First-principles data

Ta3GaSi [#65] by r2SCAN => shear modulus 127 GPa, Young's modulus 319 GPa
Pd4PbSb3 [P-6m2] by r2SCAN => shear modulus 31 GPa, Young's modulus 85 GPa
Pd5AgSi [#123] by r²SCAN+rVV10 => shear modulus 54 GPa, Young's modulus 147 GPa
CuHgInTe3 [#20] by r2SCAN => shear modulus 18 GPa, Young's modulus 49 GPa
Ti6PdZn [#200] by r2SCAN => shear modulus 51 GPa, Young's modulus 134 GPa
Ba8InCr7F40 [P1] by r²SCAN+U => shear modulus 24 GPa, Young's modulus 63 GPa
Ag2In2GeS6 [#9] by r2SCAN => shear modulus 17 GPa, Young's modulus 45 GPa
La2NiGaSi2 [#44] by r2SCAN => shear modulus 50 GPa, Young's modulus 127 GPa
lead(IV) bromide [#14] by r²SCAN+rVV10 => shear modulus 5 GPa, Young's modulus 13 GPa
BaLa2MgO5 [#140] by r²SCAN+rVV10 => shear modulus 64 GPa, Young's modulus 162 GPa
Mo2Zn9Ga3 [#164] by r2SCAN => shear modulus 59 GPa, Young's modulus 152 GPa
KCrV2O7 [#13] by r²SCAN+U => shear modulus 43 GPa, Young's modulus 108 GPa
Sr8Sb5Cl [#82] by r²SCAN+rVV10 => shear modulus 19 GPa, Young's modulus 47 GPa
Ti9O17 [P-1] by r²SCAN+U => shear modulus 98 GPa, Young's modulus 254 GPa
HfZr2N3 [P-3m1] by PBEsol => shear modulus 164 GPa, Young's modulus 409 GPa
copper indium diselenide [#115] by r²SCAN+rVV10 => shear modulus 23 GPa, Young's modulus 61 GPa; vs experiment: CuInSe2 (I-42d): shear modulus = 21.81 GPa (polycrystal, 295 K, from pulse-echo speeds of sound); CuInSe2 (chalcopyrite, I-42d): Young's modulus = 68.8 GPa (ultrasound)
Ti3Ni4Si4 [#71] by r2SCAN => shear modulus 114 GPa, Young's modulus 284 GPa
PbMg24Ni7O32 [#221] by r²SCAN+U => shear modulus 118 GPa, Young's modulus 288 GPa
TiNb7 [I4/mmm] by r2SCAN => shear modulus 14 GPa, Young's modulus 42 GPa
Ba6AgIn3 [#38] by r²SCAN+rVV10 => shear modulus 8 GPa, Young's modulus 22 GPa
Ni2Ta9S6 [#189] by r²SCAN+rVV10 => shear modulus 69 GPa, Young's modulus 178 GPa
TiVB2 [#38] by r2SCAN => shear modulus 215 GPa, Young's modulus 500 GPa
CaGeO3 perovskite [Pnma] by r2SCAN => shear modulus 116 GPa, Young's modulus 292 GPa; vs experiment: shear modulus = 109 GPa (perovskite, isotropic aggregate)
La16TcO16Se3S8 [Cm] by r2SCAN => shear modulus 27 GPa, Young's modulus 73 GPa